Calculated properties

a learned potential, in random cells that it relaxed and DFT didn't gives MnGeO4 (Cmmm) (pair: Ge Mn) an ordering energy ΔE_ord from a machine-learned interatomic potential, in cells optimised with that potential and not with DFT of 1 meV/atom.
Boltzmann equation in PET-MAD, on a structure that the potential relaxed and DFT didn't gives Rb2WTeO6 (Pnma) (temperature: 300) a MLIP-BTE average phonon linewidth normalized by frequency at 300 K of 15.05 %.
Boltzmann equation in PET-MAD, on a structure that the potential relaxed and DFT didn't gives AgMg4V3O12 (I-42d) (temperature: 300) an average κ_L at 300 K (MLIP, BTE) of 3.02 W/m·K, a κ_ph at 300 K along the most thermally conductive direction, from the BTE using a machine learning potential (MLP) of 3.35 W/m·K, a lattice thermal conductivity along the least conductive direction at 300 K (BTE, machine-learned potential) of 2.35 W/m·K, a lattice thermal conductivity anisotropy ratio κ_max/κ_min at 300 K (BTE, machine-learned potential) of 1.43, an average isotopically pure lattice thermal conductivity at 300 K (BTE, machine-learning potential) of 3.03 W/m·K and a MLIP-BTE average phonon linewidth normalized by frequency at 300 K of 2.37 %.
a learned potential, on a structure that the potential relaxed and DFT didn't predicts that CaSi (P21/c) has a volume of the MLFF-optimized structure without DFT optimization of 23.39 Å3/atom, an energy of formation ΔE_f from a machine-learned interatomic potential at the geometry optimized with that potential rather than DFT of -0.460 eV atom⁻¹ and an energy relative to competing phases from a machine-learning potential, on a geometry optimized with the potential but not with DFT of 78 meV/atom. Measurements on CaSi (Cmcm) find a volume of 24.22 Å³/atom (diffraction) and a formation enthalpy of -99.21 kJ/mol, or -0.5141 eV/atom (powder, 298 K, Knudsen effusion mass spectrometry and microbalance).
r2SCAN+U predicts that the (001) DyCoO3 surface (Pnma) (non-spin-polarized) has a surface energy of 1.91 J m-2.
r2SCAN+rVV10 predicts that ordered CdSe0.25S0.75 (P-4m2) has an incompressibility of 61 GPa.
DFT-PBEsol predicts that LuNiZnGe2 (I-4m2) has a volume of 15.9 Å3/atom.
DFT-HSE06 gives SnGeSi4 (P-3m1) a calculated electronic band gap of 0.54 eV.